Simulation summary

| compound | symmetry | system | experimental value | method | net magnetic moment μ [μ_B/atom] |
|---|---|---|---|---|---|
| Ca₂O₄V | I4̄2d | spins alternating (001) planes | - | PBEsol | 0.00 |
| LiLu₂O₆Os | P2₁/c | - | - | HSE06 | 0.30 |
| Se₈TiV₂Zr | P2/m | at 1 GPa | - | HSE06+D3(BJ) | 0.19 |
| Mn2CoAl | F-43m | -1.5% biaxial strain in the (110) plane | unstrained Mn2CoAl (F-43m): saturation moment per atom 0.4875 μB (polycrystal, 5 K, SQUID) | r2SCAN | 2.00 |
| Cu₂O₄Y | I4₁/a | +3% biaxial strain in the (001) plane, other dimensions held | - | r2SCAN | 0.14 |
| Hf2TiCrN4 | Pmm2 | -1.6% biaxial strain in the (100) plane | - | LDA | 0.22 |
| orthorhombic O₄PV | Cmcm | spins up-up-down-down | - | optPBE-vdW | 0.00 |
| FeRhZr₂ | P4/mmm | - | - | PBEsol | 0.19 |
| Co₃MgO₁₂V₄ | Im3̄ | - | - | BEEF-vdW | 0.42 |
| Al₃CoNb₂ | Cmmm | - | - | vdW-DF-C09 | 0.08 |
| EuZn | Pnma | - | - | PBEsol | 3.63 |
| Pt₂S₁₀Sn₂V | P3̄m1 | - | - | TASK | 0.07 |